First-principles data

Compound  Space group  System  Theory  Result  experiment
BaAu₂BAs  I4mm  -  HSE06  minimum optical phonon frequency ω_min at the Γ point (imaginary modes negative) 32.16 cm^-1  -
Rb₂HgF₆  Fm3̄m  -  PBEsol  minimum optical phonon frequency ω_min at the Γ point (imaginary modes negative) 46.93 cm^-1  -
zinc monoxide  P6₃/m  -  r²SCAN  minimum optical phonon frequency ω_min at the Γ point (imaginary modes negative) 75.45 cm^-1; directionally averaged lattice thermal conductivity κL at room temperature 11.35 W m⁻¹ K⁻¹; in-plane (⊥ c) lattice thermal conductivity at room temperature 8.461 W m⁻¹ K⁻¹; c-axis lattice thermal conductivity at room temperature 17.14 W m⁻¹ K⁻¹; average lattice thermal conductivity of the isotopically pure crystal at room temperature 11.71 W m⁻¹ K⁻¹  ZnO (P63mc): thermal conductivity 60 W/(m K) (300 K), thermal conductivity 54 W/(m K) (single crystal, along c, 300 K); ZnO (wurtzite, P63mc): thermal conductivity 60 W/(m K) (in the basal plane)
MgNiAgIn  F4̄3m  -  MACE-MPA-0 (machine-learned potential)  minimum optical phonon frequency ω_min at the Γ point (imaginary modes negative) 92.27 cm^-1  -
MgPd₅  Cmmm  ε_biax = +1.2% in the (001) plane  PBEsol  minimum optical phonon frequency ω_min at the Γ point (imaginary modes negative) 120.5 cm^-1  -
SnHfS2Se2  P3m1  on the lattice of SnPtS2Se2  rVV10  minimum optical phonon frequency ω_min at the Γ point (imaginary modes negative) 22.30 cm^-1  -
Sc₂S  P3̄m1  -  HSE06  minimum optical phonon frequency ω_min at the Γ point (imaginary modes negative) 179.8 cm^-1  -
Cr₂Co  Fd3̄m  -  PBEsol  minimum optical phonon frequency ω_min at the Γ point (imaginary modes negative) 142.8 cm^-1  -
MgTiGa2  P4/mmm  -  r²SCAN  minimum optical phonon frequency ω_min at the Γ point (imaginary modes negative) 145.1 cm^-1  -
TiVInC  P-6m2  -  PET-OMAD-S (machine-learned potential)  minimum optical phonon frequency ω_min at the Γ point (imaginary modes negative) 65.86 cm^-1  -
NbPt₂  Immm  -  PET-OMAD-S (machine-learned potential)  minimum optical phonon frequency ω_min at the Γ point (imaginary modes negative) 101.9 cm^-1  -
NaBe4As3  P4/mmm  -  MACE-MPA-0+D3(BJ) (machine-learned potential)  minimum optical phonon frequency ω_min at the Γ point (imaginary modes negative) 60.89 cm^-1  -
8H-zinc monosulfide  P6₃mc  -  PBEsol  minimum optical phonon frequency ω_min at the Γ point (imaginary modes negative) 33.23 cm^-1  -
MoPt₂  Immm  -1.5% strain along [100], no Poisson relaxation  HSE06  minimum optical phonon frequency ω_min at the Γ point (imaginary modes negative) 115.3 cm^-1  -
ordered Cd₀.₅Zn₀.₅In₂O₄  F4̄3m  -  PET-OMAD-S (machine-learned potential)  minimum optical phonon frequency ω_min at the Γ point (imaginary modes negative) 76.19 cm^-1; directionally averaged lattice thermal conductivity κL at room temperature 8.808 W m⁻¹ K⁻¹; average lattice thermal conductivity of the isotopically pure crystal at room temperature 8.883 W m⁻¹ K⁻¹  -
In₅SnSb₃Te  P1  under uniaxial strain of -3.6% in the [010] direction  PBEsol  minimum optical phonon frequency ω_min at the Γ point (imaginary modes negative) 41.97 cm^-1  -